Simulation summary

Q: What does QSGW with the vertex give for CaSnN2 in R-3m?
A: The band gap by QSGW with the vertex is 3.07 eV and the least direct gap by QSGW with the vertex is 3.12 eV.
Experimentally, CaSnN2 (R-3m) has a band gap of 2.3 eV (UV-vis diffuse reflectance).